Computed values

At the r²SCAN level, F₂O₅Si₃ (space group Ama2) shows a volume of 23 Å³/atom. At the r²SCAN level, Ca₅F₁₆Ti₃ (space group F222) shows a volume of 13 Å³/atom. At the r2SCANh level, AsLiNa₂ (space group P6₃/mmc) shows a volume of 21 Å³/atom. According to r²SCAN, VCuZn2Ga2 (space group P4/mmm) has a volume of 14 Å³/atom. According to HSE06, Al₂CaP₂ (space group P6₃/mmc) has a volume of 21 Å³/atom. According to PBE, ISSc (space group Pmmn) has a volume of 34 Å³/atom. According to r²SCAN, B₂Li₁₀N₅ (space group Immm) has a volume of 11 Å³/atom. At the r²SCAN level, TmIr2Zn4 (space group P42/mnm) shows a volume of 16 Å³/atom. At the r²SCAN level, Cd₂O₄Tc (space group Pbam) shows a volume of 12 Å³/atom. At the r²SCAN level, Co₄NbPt₃ (space group P4̄m2) shows a volume of 13 Å³/atom. According to rev-vdW-DF2, CuTaS3 (space group Cmcm) has a volume of 17 Å³/atom. When CuTaS3 (Pnma) is measured, the volume is 19.80 Å³/atom (diffraction). According to r²SCAN, germanium diphosphide (space group P4̄2₁m) has a volume of 22 Å³/atom.